First-principles data

HSEsol run on orthorhombic La3 Nb1 O7 (space group Pnma, #62) finished: computed band gap = 4.54 eV; vs measured: La3 Nb1 O7 (phase not stated): band gap 3.9 eV (powder)
GGA-PBEsol run on tetragonal Mn1 O1 Se1 Tl1 (space group P4/nmm, #129) finished: computed band gap = 0.00 eV
rev-vdW-DF2 run on monoclinic Pt3 Se4 Te2 (space group Cm, #8) finished: computed band gap = 0.00 eV
HSE run on tetragonal dicobalt boride (space group I4/mcm, #140), +2.4% biaxial strain parallel to (001) finished: computed band gap = 0.00 eV; vs measured: unstrained Co2B (I4/mcm): band gap 0 eV (a metal, no gap)
OFR2 run on hexagonal Ca2 Cu1 P2 Pd1 (space group P-6m2, #187) finished: computed band gap = 0.00 eV
HISS run on tetragonal Al1 Ga1 O2 Sr6 (space group P4/mmm, #123), ordered, space group P4/mmm, 33% unlike pairs finished: computed band gap = 0.00 eV
M06-SX run on SrNiAl2 (space group Cmcm) finished: computed band gap = 0.00 eV
LDA run on K2Cu2TiSe4 (space group C222) finished: computed band gap = 1.35 eV
GGA-PBEsol run on trigonal Ag3 C6 Hg1 K1 N6 (space group P312, #149) (remark: doubtful: it relaxed to a cell whose proportions differ from the given one's by over 8%) finished: computed band gap = 2.10 eV
HSE run on LaInS2 (space group R-3m), +3% biaxial strain in the (0001) plane finished: computed band gap = 2.21 eV
HISS run on monoclinic WO3 (space group P21/c) finished: computed band gap = 3.54 eV; vs measured: band gap 2.7 eV (indirect)
GGA-PBEsol run on hexagonal Cu1 Hf1 Si1 (space group P63/mmc, #194) finished: computed band gap = 0.00 eV
GGA-PBEsol run on In3AsS3 (space group Cm), -2.25% biaxial strain in the (010) plane, other dimensions held finished: computed band gap = 0.40 eV
DD-RSH-CAM run on tetragonal magnesium acetylide (space group P42/mnm, #136) finished: computed band gap = 4.76 eV
HSE run on rhombohedral Cd4 Mg1 S3 Te2 (space group R3m, #160), +1.5% uniaxial deformation along [0001] finished: computed band gap = 0.94 eV
HSE run on tetragonal iron(III) antimonate (space group I41md, #109), +2.4% equibiaxial strain in (001), other strain components zero finished: computed band gap = 2.75 eV
HSE run on SrCaLa4O8 (space group Amm2) finished: computed band gap = 4.08 eV
HSEsol run on rhombohedral Ga4 In3 N7 (space group R3m, #160) finished: computed band gap = 1.57 eV
rev-vdW-DF2 run on SnBiSe3 (space group R-3), -0.8% biaxial strain in the (0001) plane finished: computed band gap = 0.00 eV
HSE run on orthorhombic magnesium indium oxide (space group Cmce, #64) finished: computed band gap = 2.26 eV
WC run on Sc4HfCd5 (space group P4/mmm) finished: computed band gap = 0.00 eV
HSE run on zircon-type lutetium orthovanadate, -1.5% biaxial strain parallel to (001) finished: computed band gap = 4.54 eV; vs measured: LuVO4 (I41/amd): optical gap 3.76 eV (at an unstated temperature, by optical absorption, on a single crystal)
r²SCAN run on tetragonal Ir4 Nb5 Pd1 (space group P4/mmm, #123), -2% uniaxial deformation along [001] finished: computed band gap = 0.00 eV
TPSS run on hexagonal Al1 C2 Li1 Nb4 (space group P-6m2, #187) finished: computed band gap = 0.00 eV
LAK run on tetragonal La2 Pt3 Rh1 Sn4 (space group P-4m2, #115), P = 2 GPa finished: computed band gap = 0.00 eV
M06-SX run on Ag3Cu5 (space group P2/m), +3% biaxial strain in the (001) plane finished: computed band gap = 0.00 eV
HSE06+D3(BJ) run on trigonal Pt2 S5 Se1 Ti1 (space group P3m1, #156), +2% biaxial strain parallel to (0001) finished: computed band gap = 0.60 eV
GGA-PBEsol run on Co4NiCu3 (space group R-3m), +1% biaxial strain in the (10-10) plane, other dimensions held finished: computed band gap = 0.00 eV
GLLB-SC run on orthorhombic stannous oxide (space group Pnma, #62), in the PbO lattice finished: computed band gap = 2.36 eV; vs measured: unstrained SnO (P4/nmm): band gap 0.7 eV (indirect, approximate)
r²SCAN run on Co2NiRuAl4 (space group Pmm2) finished: computed band gap = 0.00 eV
LDA run on triclinic Hf2 Pt2 S6 Se1 Te1 (space group P1, #1), in the Ti2Pt2S6TeSe lattice (remark: doubtful: the gap is so narrow that the bands may be crossed or inverted) finished: computed band gap = 0.06 eV
HISS run on triclinic Cr1 W1 Zr10 (space group P-1, #2), +0.8% biaxial strain parallel to (001) finished: computed band gap = 0.00 eV